Computed values

vdW-DF3-opt1 run on orthorhombic Sr2SnBi2 (space group Immm) finished: calculated band-gap energy = 0.00 eV
GGA-PBEsol run on cubic Cs6TaNbS8 (space group P-43m) finished: average volume per atom = 35.9 Å^3/atom
SG4 run on Ti3PtB4 (space group Pmmm) finished: formation energy = -1.07 eV per atom
optB88-vdW run on orthorhombic ScTa5 (space group Cmmm), 1 GPa finished: calculated band-gap energy = 0.00 eV
GGA-PBEsol run on monoclinic Co2NiCu (space group P2_1/m), uniaxial strain ∥ [100]: +1.5% finished: density of states within about 0.2 eV of the Fermi energy = 1.056 states/eV per atom, spin polarization P close to the Fermi level = -68.00 %, maximum spin magnetic moment on a single atom = 1.663 Bohr magnetons, E_strain = 1.932 meV/atom, uniaxial stress σ (positive in tension) = 3.795 GPa
rev-vdW-DF2 run on monoclinic FePSe4 (space group C2/m) finished: magnetization M = 0.15 μB per atom
optB88-vdW run on cubic TaZn7 (space group Fm-3m), uniaxial strain ∥ [111]: +3% finished: calculated band-gap energy = 0.00 eV
r²SCAN run on tetragonal Li2MnSnSe4 (space group I-4), +3% biaxial strain parallel to (110), zero out-of-plane strain finished: calculated band-gap energy = 1.75 eV [expt.: unstrained Li2MnSnSe4 (orthorhombic): band gap 2.03 eV]
r²SCAN run on Ge5S2Se3 (space group I4/mmm) finished: cell length a = 3.915 Å, lattice parameter c = 27.63 Å, volumetric mass density = 5.208 g/cm3, mean NN distance = 2.690 Å
rev-vdW-DF2 run on MoSSe (space group Cm) finished: average volume per atom = 19.2 Å^3/atom
r2SCAN-L run on monoclinic SrCa3Ge6 (space group Pm) finished: density of states within about 0.2 eV of the Fermi energy = 0.208 states/eV per atom
LDA run on orthorhombic In4AlP4Sb (space group Imm2), 4 GPa finished: electron band mass = 0.07 m₀
HSE run on hexagonal lead(II) oxide (space group P6_3mc) finished: calculated band-gap energy = 2.39 eV [expt.: PbO (litharge (α, tetragonal), P4/nmm): band gap 1.9 eV]
BEEF-vdW run on orthorhombic LaRuC2 (space group Cmcm) finished: formation energy = -0.26 eV per atom
GGA-PBEsol run on L10 PtFe (space group P4/mmm) (remark: not the ground state) finished: magnetization M = 0.00 μB per atom [expt.: net moment 1.7 μB/atom]
r2SCAN+rVV10 run on hexagonal TiMoS2Te2 (space group P-6m2) finished: shear modulus (VRH average) = 22.41 GPa, E_VRH = 56.85 GPa, elastic stiffness coefficient c11 = 126.5 GPa, elastic stiffness coefficient c12 = 42.65 GPa, elastic stiffness coefficient c13 = 17.12 GPa, elastic stiffness coefficient c33 = 37.08 GPa